r2SCAN+rVV10 predicts that BiSbO₃(SeO₄) (space group R3̄) has a net magnetic moment of 0.0 μB/atom.
HSE06 predicts that Y₂GeSe (space group R3̄m) has a calculated band gap of 0.0 eV.
r2SCAN predicts that ZnBe₄S₅ (space group P2₁) has a density-of-states mass of the electrons of 0.92 mₑ, a density-of-states mass of the holes of 1.67 mₑ, an electrons' least distance to the next band, among the states near their edge of 0.06 eV, an electron mass in the lightest direction of 0.41 mₑ, an electron mass in the heaviest direction of 0.62 mₑ and a distance from the electrons' edge to the other spin's of 0.00 eV.
r2SCAN gives Zr₃₆CoAl₁₇C₁₈ (space group Amm2) a volume of 17 Å³/atom.
r2SCAN predicts that Tl₂Hf₄N₃ (space group R3̄m) has a shear modulus of 81 GPa and a Young's modulus of 204 GPa.
PBEsol ΔSCF, scaled to measurement predicts that SrCaBe₄Al₄N₈ (space group P4/m) has an estimated energy of Ce³⁺'s lowest 4f-5d absorption of 2.13 eV.
r2SCAN gives Ba (space group Im-3m) a net magnetic moment of 0.0 μB/atom.
r2SCAN0 predicts that Rb2Y3BO4N2 (space group R-3m) has a calculated least direct gap of 5.34 eV, a density of 4.70 g/cm³ and an energy above competing phases of 36 meV/atom.